{"compound": "HgSnBi", "space_group": "I4mm", "method": "PBEsol+D3", "remark": "doubtful: it relaxed to a cell whose proportions differ from the given one's by over 8%", "cell volume per atom [Å3/atom]": 26.0}
{"compound": "C12H12N2Po2", "space_group": "P-1", "method": "LDA", "average electron effective mass [m_0]": 0.59}
{"compound": "Cs2ScAgBr6", "space_group": "Fm-3m", "method": "r2SCAN", "average electron effective mass [m_0]": 0.53}
{"compound": "antifluorite Mg2C", "system": "[111] axis strained uniaxially by -1%", "method": "HSE06", "calculated direct gap Eg,dir [eV]": 2.362, "strain-induced change in total energy [meV/atom]": 0.657, "applied uniaxial stress (σ > 0 for tension) [GPa]": -1.627}
{"compound": "Cs2TlCl5", "space_group": "I4mm", "method": "r2SCAN", "average electron effective mass [m_0]": 0.70}
{"compound": "LiBaSbICl5", "space_group": "P1", "method": "TASK", "calculated E_gap [eV]": 3.88}
{"compound": "K3RhClF5", "space_group": "Cm", "method": "HSE06", "calculated direct gap Eg,dir [eV]": 4.326}
{"compound": "SrRuFeP2", "space_group": "I-4m2", "method": "HSEsol", "average DOS within approximately ±0.2 eV of the Fermi level [states/eV per atom]": 0.271}
{"compound": "MnCuNi2Al4", "space_group": "P4/mmm", "method": "PBEsol", "average DOS within approximately ±0.2 eV of the Fermi level [states/eV per atom]": 0.417, "near-EF spin polarization [%]": -5.22, "isotropic shear modulus μ (Hill approximation) [GPa]": 72.52, "polycrystalline Young's modulus (Hill) [GPa]": 186.8, "elastic stiffness c11 [GPa]": 271.5, "elastic stiffness c12 [GPa]": 53.23}
{"compound": "HfSnSe4", "space_group": "P-3m1", "system": "+2% biaxial (0001) strain at constant perpendicular cell length", "method": "PBE0", "calculated direct gap Eg,dir [eV]": 2.519}
{"compound": "lakargiite (CaZrO3)", "system": "[010] axis strained uniaxially by +0.8%", "method": "rigid-ion Morse (force field)", "cell volume per atom [Å3/atom]": 13.0, "expt.": "unstrained CaZrO3 (Pnma): volume 12.87 Å³/atom (diffraction)"}
{"compound": "MgTl2HfTe4", "space_group": "P4/nbm", "method": "PBEsol", "formation energy from the elements [eV atom⁻¹]": -0.52}
{"compound": "SnGePb4", "space_group": "P-3m1", "system": "under an applied pressure of 1 GPa", "method": "r2SCAN", "lattice parameter a [Å]": 4.628, "unit cell dimension c [Å]": 23.49, "theoretical density [g/cm³]": 7.775, "mean nearest-neighbor separation [Å]": 2.835, "shortest bond length from Pb to its first coordination sphere [Å]": 2.732, "longest center-to-vertex distance in the Pb coordination polyhedron [Å]": 2.951}
{"compound": "Mg3HgZn4Te8", "space_group": "P3m1", "method": "r2SCAN", "cell volume per atom [Å3/atom]": 31.4}
{"compound": "Au8Zn2Cd", "space_group": "C2/m", "method": "r2SCAN", "average DOS within approximately ±0.4 eV of the Fermi level [states/eV per atom]": 0.249}
{"compound": "Sc4CoRu3C8", "space_group": "I-42m", "system": "under an applied pressure of 1.5 GPa", "method": "PBEsol", "average DOS within approximately ±0.4 eV of the Fermi level [states/eV per atom]": 0.430}
{"compound": "Ga7AlS8", "space_group": "P3m1", "system": "+2% biaxial strain in the (0001) plane", "method": "HSE06+D3", "average electron effective mass [m_0]": 0.64}
{"compound": "UPtIn", "space_group": "P-62m", "system": "biaxial ε∥ = +1.5%, (10-10) plane", "method": "SevenNet-l3i5 (machine-learned potential)", "cell volume per atom [Å3/atom]": 22.2}
{"compound": "SrCaSe4", "space_group": "Imma", "method": "PBEsol", "average DOS within approximately ±0.4 eV of the Fermi level [states/eV per atom]": 0.347, "energy relative to the C2/m ordering [meV/atom]": -1.916}
{"compound": "La3Sb2Te", "space_group": "P6_3/mmc", "method": "PET-MAD-S 1.6 (machine-learned potential)", "lowest zone-centre optic mode frequency (negative when imaginary) [cm⁻¹]": 30.00}
{"compound": "In2Ge3S3Te3", "space_group": "R3m", "method": "r2SCAN+SOC", "remark": "doubtful: it includes the strain energy of another functional's geometry", "formation energy from the elements [eV atom⁻¹]": -0.23}
{"compound": "CdZn2SeTe2", "space_group": "P3m1", "method": "r2SCAN", "formation energy from the elements [eV atom⁻¹]": -0.59}
{"compound": "TaNbSe8", "space_group": "P422", "method": "r2SCAN", "formation energy from the elements [eV atom⁻¹]": -0.58}
{"compound": "C7H5BrTe2", "space_group": "P2_1", "method": "rVV10", "cell volume per atom [Å3/atom]": 14.7}
{"compound": "C10H4N4S4", "space_group": "P2_1/c", "system": "under an applied pressure of 4 GPa", "method": "r2SCAN+D3(BJ)", "cell volume per atom [Å3/atom]": 10.9, "expt.": "C10H4N4S4 (P21/c) at ambient pressure: volume 13.06 Å³/atom (291 K, diffraction)"}
{"compound": "Fe2Mn", "space_group": "C2/m", "system": "[010] axis strained uniaxially by -1.5%", "method": "r2SCAN", "average DOS within approximately ±0.4 eV of the Fermi level [states/eV per atom]": 0.854, "largest on-site spin moment [μ_B]": 2.264}
{"compound": "Pt4Ru5", "space_group": "I4/mmm", "method": "PET-OMat-S (machine-learned potential)", "formation energy from the elements [eV atom⁻¹]": 0.03}
{"compound": "Sc3IrZn2", "space_group": "P4/mmm", "method": "PBEsol", "cell volume per atom [Å3/atom]": 17.4}
{"compound": "SrZrTi2O7", "space_group": "C2", "method": "r2SCAN-L", "formation energy from the elements [eV atom⁻¹]": -3.35}
{"compound": "Pt4Zn3Al", "space_group": "I4/mmm", "method": "HSEsol", "average DOS within approximately ±0.2 eV of the Fermi level [states/eV per atom]": 0.179, "isotropic shear modulus μ (Hill approximation) [GPa]": 87.63, "polycrystalline Young's modulus (Hill) [GPa]": 230.7, "elastic stiffness c11 [GPa]": 311.6, "elastic stiffness c12 [GPa]": 169.8, "elastic stiffness c13 [GPa]": 161.2}
{"compound": "V3MoC4", "space_group": "I4/mmm", "method": "PET-MAD-S 1.6 (machine-learned potential)", "lowest zone-centre optic mode frequency (negative when imaginary) [cm⁻¹]": -70.47}
{"compound": "AlB2N3", "space_group": "C2/m", "system": "at 1 GPa", "method": "rev-vdW-DF2", "remark": "doubtful", "hole effective mass (harmonic mean over directions) [m_0]": 1.026}